Calculated properties

crystal  space group  system  measured  theory  result
rocksalt hafnium nitride  -  -  band gap = 0 eV (a metal, no gap)  HSE03  calculated Eg 0.00 eV
tetragonal YFeSi  P4/nmm  -  -  HSE06  lowest optical-branch frequency at the BZ center (negative for an imaginary mode) 145.5 1/cm
cubic Mn₂CoAl  F4̄3m  +1% uniaxial deformation along [001]  unstrained Mn2CoAl (F-43m): saturation moment per atom = 0.515 μB (polycrystal, 5 K, SQUID VSM magnetisation)  r2SCAN  magnetic moment per atom 2.00 Bohr magnetons per atom
trigonal Ga₂AlNP₂  P3m1  +3% (0001) biaxial strain, out-of-plane dimension fixed  -  PBEsol  elastic strain energy 20.21 meV/atom; average in-plane stress (tensile positive) 5.989 GPa
Al2CrN3  C2/m  on the lattice of Sc2CrN3  -  PBEsol  magnetic moment per atom 0.00 Bohr magnetons per atom
monoclinic Ga₂AlB₂N₅  Cm  -  -  HSE06  ΔEf -0.76 eV per atom
orthorhombic LaYSn₂  Amm2  -  -  PBEsol  volume per atom 28.9 Å³/atom
tetragonal ZrPt₈  I4/mmm  -  -  HSE03  calculated Eg 0.00 eV